Computed values

Compound	Symmetry	System	expt.	Functional	Remark	Result
Heusler Ni2NbGa	Fm-3m	(111) surface, no spin	-	DFT (PBEsol)	-	work function 4.8 eV
Y4BiS2	Cmcm, #63	-	-	r2SCAN+rVV10	-	bulk modulus 81 GPa
Ba2NF	R-3m	-	-	r2SCAN meta-GGA	-	volume 23 Å³ per atom
AgC4N3	Ima2, #46	-	-	r2SCAN+rVV10	-	density 2.77 g/cm³; energy above competing phases 525 meV/atom; cohesive energy 5.54 eV/atom
Sr3Ga2O6	I4/mmm	-	-	r2SCAN+U	-	density 5.53 g/cm³; energy above competing phases 16 meV/atom
ordered Mg0.875Hg0.0625Cd0.0625O	P4/mmm, #123	-	-	the study of doping limits (r2SCAN, against HSE06's band edges)	-	n-type doping limit below the conduction-band bottom 2.39 eV; p-type doping limit above the valence-band top -0.15 eV
HfTiSe4	P2/m	-	-	r2SCAN+rVV10	-	formation energy -1.4 eV per atom
SrGa2O(BO3)2	Cm, #8	-	SrGa2O(BO3)2 (Cmcm): volume = 11.67 Å³/atom (diffraction)	r2SCAN meta-GGA	-	volume 15 Å³ per atom
Zr5Al3	I4/mcm, #140	(321)-oriented surface	-	r2SCAN meta-GGA	-	surface energy 1.8 J/m²
Ba11W4O23	P1, #1	-	-	r2SCAN meta-GGA	-	formation energy -2.9 eV per atom
SrPd2Zn2	I4/mmm, #139	(112)-oriented surface	-	r2SCAN meta-GGA	-	surface energy 0.9 J/m²
AgZn2AlTe4	I-42m, #121	-	-	r2SCAN+rVV10	-	density 5.52 g/cm³; energy above competing phases 5 meV/atom; cohesive energy 3.00 eV/atom
Gd2ZrN3	P-3m1	-	-	r2SCAN meta-GGA	-	formation energy -1.9 eV per atom
Ti2Ni-type Mg2Pd	-	(111)-oriented surface	-	RPBE	-	adsorption energy of H by RPBE -0.233 eV; adsorption energy of CO by RPBE -0.38 eV; adsorption energy of H less that of CO by RPBE 0.15 eV
ordered ZnGe0.5Si0.5Sb0.125P1.875	P1, #1	-	-	r2SCANh	-	volume 20 Å³ per atom
ZnAlAsS	Pmn2_1, #31	-	-	r2SCAN+rVV10	no self-trapped carrier was found	hole self-trapping energy 0.00 eV